Q: What does WC give for rhombohedral CaMgO2 (R-3m) (ε_biax = +2% in the (11-20) plane)?
A: The calculated smallest direct gap is 4.159 eV.

Task: estimate the MACE-MPA-0 (machine-learned potential) result for orthorhombic Sc2GeSi (Amm2) (ε_biax = -0.5% in the (001) plane).
Answer: atomic volume 18.5 Å3/atom

Task: estimate the r2SCAN result for orthorhombic FeCuPO4 (Pnma).
Answer: largest atomic spin magnetic moment 3.640 μ_B

Q: What does PET-OMat-S+D3(BJ) (machine-learned potential) give for wurtzite indium monoarsenide (P63mc)?
A: The G_Hill is 24.65 GPa, the Hill-averaged Young's modulus is 63.99 GPa, the elastic stiffness coefficient c11 is 87.60 GPa, the elastic stiffness coefficient c12 is 41.58 GPa, the elastic stiffness coefficient c13 is 27.69 GPa and the elastic stiffness coefficient c33 is 105.9 GPa.
Experimentally, InAs (F-43m) has a shear modulus of 29.5 GPa (isotropic average of measured elastic constants) and a Young's modulus of 74 GPa.